Calculated properties

Crystal  Symmetry  System  Method  Remark  Result  expt.
Ti5TaAl2C4  P3m1  +2.4% biaxial strain in the (0001) plane, other dimensions held  DFT (r2SCAN)  -  computed band gap 0.0 eV  -
auricupride (Cu3Au)  -  -  DFT-PBEsol  -  lattice constant a 3.731 Å; density 12.39 g/cm³; mean distance to the nearest neighbour 2.638 Å; shortest distance from Cu to its first shell of neighbours 2.638 Å; longest distance from Cu to its first shell of neighbours 2.638 Å  a = 3.746 Å (polycrystal, X-ray diffraction)
AlGa2N3  P3m1  -  HSE06@PBE  -  computed smallest direct gap 3.523 eV  AlGa2N3 (alloy, P63mc): band gap = 4.09 eV (film, photoluminescence peak)
CdZnO2  P3m1  -  DFT-PBEsol  -  formation energy -1.2 eV/atom  -
PbZrO3  P4mm  -  DFT-PBEsol  -  density 7.983 g/cm³; mean distance to the nearest neighbour 2.130 Å; lattice constant a 4.114 Å; lattice constant c 4.257 Å; shortest distance from Pb to another atom 2.543 Å  PbZrO3 (Pbam): density = 8.3 g/cm³
lead bismuth tantalum oxide Pb2BiTaO6  Pmna  -  MACE-MPA-0 (machine-learned potential)  -  lowest optical phonon at the zone centre (negative if imaginary) -180.5 cm⁻¹  -
copper bromide Cu2Br3  R-3c  -  PBE+D4  -  net magnetic moment 0.2 μB/atom  -
cubic ZnS  -  -  PET-MAD-S 1.6 (machine-learned potential)  -  bulk modulus 75 GPa  bulk modulus = 76.9 GPa (sphalerite)
intermetallic Ta2Ru3Al3  Pmmm  on the lattice of Ta2Ru3Co3  DFT-PBE  -  density of states within about 0.2 eV of the Fermi level 0.702 states/eV per atom  -
MoNbCN  P3m1  P3m1 order with 25% unlike pairs  DFT-PBE  -  lattice constant a 2.965 Å; lattice constant c 5.527 Å; density 8.479 g/cm³; mean distance to the nearest neighbour 2.178 Å  -
AlTaN2O  Fmmm  -  MACE-MPA-0 (machine-learned potential)  without LO-TO splitting  highest zone-center phonon frequency 945 cm-1  -
titanium nickel silicide Ti7NiSi8  Pm  -0.75% biaxial strain in the (001) plane  DFT-PBEsol  -  volume 14 Å³/atom  -
ordered Cd0.25Zn0.75O  Amm2  +1.5% biaxial strain in the (001) plane  SevenNet-l3i5+D3(BJ) (machine-learned potential)  -  lowest optical phonon at the zone centre (negative if imaginary) 60.58 cm⁻¹  -
lead zirconium niobium oxide Pb2ZrNbO6  P4/mmm  +3.6% shear strain between [110] and [001]  DFT-PBEsol  doubtful: the cells may differ in a second way, such as a distortion that only some of them made, so their differences needn't come from the stated change  density of states within about 0.2 eV of the Fermi level 0.316 states/eV per atom; energy relative to the unstrained cell -0.490 meV/atom; shear stress 0.911 GPa  -
Al2GaB3N6  P3m1  -  DFT-PBEsol  -  mean electron effective mass 0.59 m_e  -
Al2Ga2B3As7  I-4m2  at 5 GPa  DFT-PBEsol  -  volume 18 Å³/atom  -
zincblende CdS  F-43m  -  GW (G₀W₀@PBE)  -  computed smallest direct gap 1.998 eV  band gap = 2.4 eV (sphalerite)
Bi5Sb3Se12  Pm  +3.6% shear strain between [100] and [010]  r²SCAN+D3(BJ)  -  energy relative to the unstrained cell 2.922 meV/atom; shear stress 0.922 GPa  -
TiVMn  Imma  -  MACE-MPA-0 (machine-learned potential)  -  lowest optical phonon at the zone centre (negative if imaginary) 136.5 cm⁻¹  -
rock-salt MgS  Fm-3m  -  DFT (r2SCAN)  -  computed smallest direct gap 4.642 eV  -
indium aluminum oxide InAlO3  R3c  +0.75% uniaxial strain along [1-100]  PET-OMAD-S (machine-learned potential)  -  energy relative to the unstrained cell 0.497 meV/atom; uniaxial stress, positive in tension 2.062 GPa  -
ordered BaZr0.5Ti0.5O3  Pmm2  -2% biaxial strain in the (001) plane  DFT-PBEsol  doubtful  hole mass (harmonic mean over directions) 1.264 m_e  -
osmium ruthenium arsenide OsRuAs4  P2/m  -  DFT-PBE  -  shortest distance from As to its first shell of neighbours 2.463 Å; longest distance from As to its first shell of neighbours 2.520 Å  -
titanium silicide TiSi2  I4/mmm  -  rSCAN  doubtful: it includes the strain energy of another functional's geometry  energy relative to the Fddd structure 210.1 meV/atom  -